Calculated properties

AgInGa4Te2S2Se4 (P2) | GGA-PBEsol | volume: 25.5 Å³/atom
Cd₂Mg₂S₃Se (Pmm2) | r2SCAN+D4 | volume: 24.6 Å³/atom
ScAgSn (P6₃mc) | MACE-MPA-0 (machine-learned potential) | volume: 22.1 Å³/atom [measured: ScAgSn (P-62m): volume = 20.94 Å³/atom (293 K, diffraction)]
Al₂PSb (I4̄2d) | GGA-PBEsol | volume: 24.4 Å³/atom
ilmenite TiFeO₃ (R3̄) | r²SCAN | volume: 10.3 Å³/atom [measured: volume = 10.53 Å³/atom (diffraction)]
PbSi₃C₃Sn (Pm), +1% equibiaxial strain in (001) | HSE06 | volume: 15.8 Å³/atom
SnNb2O6 (C2/c) | PET-OMAD-S (machine-learned potential) | volume: 12.9 Å³/atom [measured: volume = 12.87 Å³/atom (diffraction)]
Ba₂TiPbO₆ (Amm2) | SevenNet-l3i5 (machine-learned potential) | volume: 15.3 Å³/atom
TaSi2C3 (I-4m2) | SCAN | volume: 11.6 Å³/atom
KRhSe₂ (R3m) | r²SCAN | volume: 23.0 Å³/atom
Ta₄CuAg₂ (Cmmm) | PET-OMat-S (machine-learned potential) | volume: 17.0 Å³/atom
La₂Sc₂Sn₂N (I4/mmm) | r²SCAN | volume: 24.6 Å³/atom
NbIr3 (Pm-3m), +3% uniaxial strain along [110] | LDA | volume: 14.7 Å³/atom [measured: unstrained NbIr3 (Pm-3m): volume = 14.75 Å³/atom (diffraction)]
Ag₂SeS (Cm) | PET-OMat-S (machine-learned potential) | volume: 21.4 Å³/atom
Y2B2O4SeS (Cm) | SevenNet-l3i5 (machine-learned potential) | volume: 19.5 Å³/atom
gallium antimonide, +1.2% equibiaxial strain in (111) | LDA | volume: 28.7 Å³/atom